{"compound": "TiO₂-II", "space_group": "Pbcn", "system": "under uniaxial strain of +2% in the [010] direction", "measured": "unstrained TiO2 (anatase, I41/amd): electron mass = 1 m_e (single crystal)", "method": "DFT (PBEsol)", "remark": "doubtful", "electron band mass [m₀]": 1.94}
{"compound": "tetragonal BaTiO₃", "system": "at the lattice parameters of PbTiO₃", "measured": "unstrained BaTiO3 (P4mm): electron mass = 6.5 m_e", "method": "DFT (PBE)", "remark": "doubtful: it relaxed to a cell whose proportions differ from the given one's by over 8%", "electron band mass [m₀]": 0.71}
{"compound": "rhombohedral K₂CaC₂O₆", "space_group": "R3̄m", "system": "under biaxial strain of -3% in the (0001) plane", "method": "PBE+D4", "electron band mass [m₀]": 0.83}
{"compound": "chromium molybdenum oxide CrMoO₆", "system": "two-dimensional structure", "method": "DFT (PBEsol)", "electron band mass [m₀]": 0.93}
{"compound": "AgCoAsCl", "space_group": "R3m", "method": "DFT (r2SCAN)", "electron band mass [m₀]": 0.50}
{"compound": "rhombohedral scandium aluminum oxide ScAlO₃", "space_group": "R3c", "method": "RPBE", "electron band mass [m₀]": 3.23}
{"compound": "rhombohedral scandium gallium magnesium oxide ScGaMgO₄", "space_group": "R3m", "method": "r2SCAN+rVV10", "electron band mass [m₀]": 0.42}
{"compound": "calcite-type GaBO3", "space_group": "R-3c", "method": "DFT (PBE)", "electron band mass [m₀]": 0.54}
{"compound": "trigonal W₃MoS₂Se₆", "space_group": "P3m1", "system": "under uniaxial strain of -2.4% in the [112̄0] direction", "method": "GFN1-xTB (tight binding)", "remark": "doubtful", "electron band mass [m₀]": 0.75}
{"compound": "cubic calcium fluoride CaF₂", "space_group": "Fm3̄m", "method": "DFT (PBE)", "electron band mass [m₀]": 0.55}
{"compound": "monoclinic ordered Sn₀.₇₅Ge₀.₂₅O₂", "space_group": "P2", "method": "DFT (PBE)", "electron band mass [m₀]": 0.13}
{"compound": "orthorhombic Li₂CdSiO₄", "space_group": "C222₁", "system": "under uniaxial strain of +1% in the [001] direction", "method": "DFT (PBE)", "electron band mass [m₀]": 0.48}
{"compound": "InAlSn2O6", "space_group": "R3", "method": "DFT (PBEsol)", "electron band mass [m₀]": 1.30}
{"compound": "cubic cadmium gallium sulfide CdGa₂S₄", "space_group": "Fd3̄m", "system": "under uniaxial strain of -2.4% in the [001] direction", "measured": "unstrained CdGa2S4 (I-4): electron mass = 0.21 m_e (single crystal, along c, 10 K, analysis of measured exciton spectra)", "method": "mBJ", "electron band mass [m₀]": 0.48}
{"compound": "tetragonal Ca₂CrO₂Cl₂", "space_group": "I4/mmm", "method": "DFT (PBEsol)", "remark": "not the ground state", "electron band mass [m₀]": 0.64}
{"compound": "tetragonal lanthanum yttrium scandium oxide LaYSc₂O₆", "space_group": "I4̄2m", "method": "rSCAN", "electron band mass [m₀]": 0.95}